Calculated properties

According to HSE06 hybrid DFT, monoclinic Li2 Mg1 Se4 Zr1 (space group P2/m, No. 10) has an electron effective mass of 0.43 electron masses.

According to r2SCAN+D3(BJ), tetragonal As1 La1 Mn1 (space group P4/nmm, No. 129) (remark: doubtful) has a volume of 22.1 Å³ per atom.

According to PBEsol on HSE06 bands+SOC, tetragonal Cd2 Mg1 N4 W1 (space group I4̄2m, No. 121) has an electron mobility at 300 K (mean over directions) of 94.49 cm²/(V s), an electron mobility at 300 K (in the basal plane) of 88.81 cm²/(V s) and an electron mobility at 300 K (along c) of 105.9 cm²/(V s).

According to optB88-vdW, rhombohedral ordered In₀.₂₅Ga₀.₇₅As₀.₂₅Sb₀.₇₅ (space group R3m, No. 160) has a density of states within about 0.2 eV of the Fermi level of 0.062 states/eV per atom.

At the WC level, orthorhombic La1 Sb2 Sc2 Y1 (space group Imma, No. 74) shows a density of states within about 0.4 eV of the Fermi level of 1.085 states/eV per atom.

According to HSE06 hybrid DFT, rhombohedral I2 Rb1 Tl1 (space group R3m, No. 160) has a computed band gap of 3.67 eV.

According to r2SCAN meta-GGA, Cu3Pt (space group R-3m) has a lowest optical phonon at the zone centre (negative if imaginary) of -41.83 cm⁻¹.

At the DFT (PBEsol) level, CdZn3Se4 (space group P-4m2) (+1.5% biaxial strain in the (110) plane) shows a computed band gap of 0.83 eV. In the lab, CdZn3Se4 (alloy, F-43m) shows a band gap of 2.46 eV (film, 15 K, photoluminescence).